| Compound | Space group | Functional | Volume [Å³/atom] | observed |
|---|---|---|---|---|
| orthorhombic Nb12RhSn3 | Pmmm | DFT (r2SCAN) | 18.2 | - |
| monoclinic Zn2MoO4(SO3) | P21 | DFT (r2SCAN) | 13.2 | - |
| orthorhombic LuMoC2 | Pnma | DFT (r2SCAN) | 12.3 | - |
| tetragonal CdMnGa4Se8 | P-4 | r2SCAN+rVV10 | 25.1 | - |
| Sc3C2 | R-3m | r2SCAN+rVV10 | 16.7 | - |
| tetragonal BaNd2ZnO5 | I4/mcm | DFT (r2SCAN) | 14.7 | volume = 14.72 Å³/atom (diffraction) |
| triclinic Ni7PdSi8 | P-1 | DFT (r2SCAN) | 12.3 | - |
| γ-CuBr | F-43m | DFT (r2SCAN) | 22.6 | volume = 23.09 Å³/atom (diffraction) |
| Cu3PSe4 | I-42m | DFT (r2SCAN) | 20.4 | Cu3PSe4 (Pmn21): volume = 20.45 Å³/atom (diffraction) |
| rhombohedral Ca4IrO6 | R-3c | PBE0 | 12.8 | volume = 12.59 Å³/atom (293 K, diffraction) |
| Ho4Cd | I4/mmm | vdW-DF-cx | 27.3 | - |
| orthorhombic Ho4C2As | Cmcm | DFT (r2SCAN) | 19.8 | - |